Simulation summary

DFT (r2SCAN) run on Y2Pt (Pnma) finished: volume = 25.2 Å³ per atom
G0W0 with spin-orbit coupling run on HgSiSe3 (C2221) finished: theoretical band gap = 2.29 eV
r2SCAN, from the optical spectrum run on Ta2Se3S3 (Pm) finished: plasma energy of the free electrons = 4.88 eV
DFT-PBEsol run on CsPd5BiS2 (P4/mmm) finished: density = 8.62 g/cm³, states at Fermi level = 0.41 per eV per atom
DD-RSH-CAM with spin-orbit coupling run on SnAs2S (Pmn2_1) finished: theoretical excess of the least direct gap over the band gap by DD-RSH-CAM = 0.17 eV
DFT-PBEsol run on tetragonal barium dioxide (I4/mmm) finished: theoretical least direct gap = 2.06 eV
DFT (r2SCAN) run on Hg2Nb2O6Se (Fd-3m) finished: density = 7.94 g/cm³, energy above competing phases = 89 meV/atom, cohesive energy = 4.94 eV/atom
a learned potential, which relaxed it where DFT didn't run on AgSr3BiO6 (R-3c) finished: volume, as a learned potential alone relaxes it = 15.16 Å³ per atom, formation energy, as a learned potential alone relaxes it = -2.122 eV per atom, energy above rivals, as a learned potential alone relaxes it = -10 meV per atom
r2SCAN+rVV10 run on Na8PdBi7Sb2 (P4/mmm) finished: width of the hyperbolic range of photon energy = 1.53 eV, chroma C* = 1, lightness L* = 84, redness a* = -1, yellowness b* = 1, least plasma energy over polarisations = 1.21 eV
DFT (r2SCAN) run on RhPdPb4 (I422) finished: formation energy = -0.15 eV per atom
DFT (r2SCAN) run on WRh3 (P63/mmc) finished: formation energy = -0.28 eV per atom
r2SCAN+rVV10 run on tin dichloride (SnCl2) (Fm-3m) finished: volume = 27.0 Å³ per atom; vs experiment: SnCl2 (Pnma): volume = 26.49 Å³/atom (diffraction)